Simulation summary

Q: What does G0W0+BSE give for Si2SSe3 (space group Cm)?
A: The Eb (lowest direct exciton) is 0.649 eV and the index of refraction n at a wavelength of 589 nm accounting for electron-hole attraction is 2.274.

Task: estimate the r²SCAN result for AlB3N4 (space group P-4m2, no. 115).
Answer: lowest optical-branch frequency at the BZ center (negative for an imaginary mode) 295.9 cm^-1, mean phonon thermal conductivity κph at a temperature of 300 K 225.9 W/m·K, phonon thermal conductivity κph in the plane normal to c at room temperature 264.5 W/m·K, lattice thermal conductivity parallel to c (300 K) 148.7 W/m·K and average lattice thermal conductivity of the isotopically pure crystal at room temperature 253.6 W/m·K

Task: estimate the rVV10 result for InPt2F8 (space group C2/m, no. 12).
Answer: formation energy per atom -1.66 eV atom⁻¹

In experiments on MoCaO4 (I41/a), the bulk modulus is 83 GPa.
Task: estimate the r²SCAN result for scheelite-type MoCaO4.
Answer: bulk elastic modulus 85 GPa

Task: estimate the DFT-LDA result for Sc2AlN3 (space group P-3m1).
Answer: theoretical band-gap energy 0.28 eV

Task: estimate the GGA-PBEsol result for YAsTe (space group P4/nmm) (at 3 GPa).
Answer: D(E) averaged from about 0.2 eV below to about 0.2 eV above EF 0.343 states/eV per atom

As measured, GaSe (P63/mmc) has a highest zone-centre phonon of 306.4 cm⁻¹ (hexagonal layered (beta), single crystal, Raman scattering).
Task: estimate the r2SCAN+D3(BJ) result for 2H β-GaSe (started as P63/mmc) (remark: without LO-TO splitting).
Answer: ω_max(Γ) 314 cm^-1

Q: What does r2SCANh give for Pb4S3Se (space group P4/mmm, no. 123)?
A: The theoretical band-gap energy is 0.94 eV.

Task: estimate the BEEF-vdW result for Ga2Ag2Y (space group Fmmm, no. 69).
Answer: volume 20.4 Å³ per atom

Q: What does HSE give for AuMn2Ge (space group P4/mmm, no. 123)?
A: The lowest optical-branch frequency at the BZ center (negative for an imaginary mode) is 55.69 cm^-1.

Task: estimate the DFT-LDA result for SnLa3O (space group Pm-3m, no. 221).
Answer: lowest optical-branch frequency at the BZ center (negative for an imaginary mode) 94.85 cm^-1

Q: What does BLYP give for AlV2 (space group Cmcm, no. 63)?
A: The theoretical band-gap energy is 0.00 eV.